Calculated properties

Task: estimate the DFT (r2SCAN) result for trigonal Ag<sub>7</sub>Ga<sub>2</sub> [P-3m1].
Answer: mass density 9.667 g/cm³, average nearest-neighbor distance 2.747 Å, unit cell dimension a 4.578 Å, length of lattice vector c 8.466 Å and mean distance d<sub>avg</sub> of the 8 nearest atoms from the Ga site 2.787 Å

Task: estimate the r²SCAN+D3(BJ) result for AgSO3 [C2/m].
Answer: mass density 4.064 g/cm³, average nearest-neighbor distance 1.638 Å, unit cell dimension a 6.781 Å, cell parameter along the b axis 7.579 Å, length of lattice vector c 6.707 Å and cell angle beta (conventional cell) 117.0 degrees

Task: estimate the hybrid DFT (HSE06) result for HgWO4 [C2/c].
Answer: mass density 8.296 g/cm³, average nearest-neighbor distance 1.875 Å, unit cell dimension a 6.823 Å, cell parameter along the b axis 13.70 Å, length of lattice vector c 4.874 Å and cell angle beta (conventional cell) 128.0 degrees
Measurements on HgWO4 (C2/c) find a density of 9.212 g/cm³ (monoclinic) and a = 11.361, b = 6.013, c = 5.148 Å (neutron powder diffraction, on the paper's own axes).

Q: What does r²SCAN+D3(BJ) give for HfTiSe4 [C2/m]?
A: The mass density is 6.382 g/cm³, the average nearest-neighbor distance is 2.584 Å, the unit cell dimension a is 13.75 Å, the cell parameter along the b axis is 3.652 Å, the length of lattice vector c is 6.321 Å and the cell angle beta (conventional cell) is 117.3 degrees.